Simulation summary

Q: What does HSE12s+SOC give for wolframite-type scandium tantalate ([010] axis strained uniaxially by -1%)?
A: The calculated smallest direct gap is 6.213 eV, the energy relative to the unstrained cell is 0.695 meV/atom and the uniaxial stress, positive in tension is -1.933 GPa.

Task: estimate the HSE result for zinc-blende Si₀.₅Ge₀.₅ ((110) in-plane biaxial strain of -1%).
Answer: calculated smallest direct gap 2.674 eV

Q: What does evGW0@PBEsol give for trigonal ZnS (zinc sulphide) in P3m1 (shear strain of +5.4% between the [0001] and [11̄00] directions)?
A: The calculated smallest direct gap is 3.411 eV.
Experimentally, unstrained ZnS (sphalerite, F-43m) has a band gap of 3.7 eV (0 K).

Task: estimate the r²SCAN result for tetragonal CsLiZnSe₂ in I4̄m2.
Answer: calculated smallest direct gap 2.520 eV

Task: estimate the HSE result for BaZnO2 in P3121.
Answer: calculated smallest direct gap 3.990 eV

Task: estimate the PBE0 result for Sr3Mg2Cu2As4 in P-3m1.
Answer: calculated smallest direct gap 1.941 eV

Q: What does HSE give for InGa4As2Sb3 in Imm2 (-1% biaxial strain in the (001) plane)?
A: The calculated smallest direct gap is 0.454 eV, the energy relative to the unstrained cell is 1.664 meV/atom and the mean in-plane stress, positive in tension is -0.982 GPa.

Q: What does GW (G0W0@HSE06) give for Al4NAs2Sb in I-4?
A: The calculated smallest direct gap is 1.147 eV.

Task: estimate the HISS+SOC result for wurtz-stannite MgCu₂SiSe₄ (uniaxially strained by +2.4% along [010], zero transverse strain).
Answer: calculated smallest direct gap 2.482 eV

Q: What does DFT-LDA give for orthorhombic SrSeS in Cmcm?
A: The calculated smallest direct gap is 0.825 eV.

Task: estimate the HSE result for hexagonal NaInO₂ (sodium indate) in P6₃/mmc.
Answer: calculated smallest direct gap 3.501 eV
When NaInO2 (R-3m) is measured, the optical gap is 3.85 eV (from a Tauc plot, at an unstated temperature, by diffuse reflectance, on a powder).

Q: What does GGA-PBEsol give for CsCuS in Cmcm (+1.2% uniaxial strain along [010])?
A: The calculated smallest direct gap is 1.458 eV.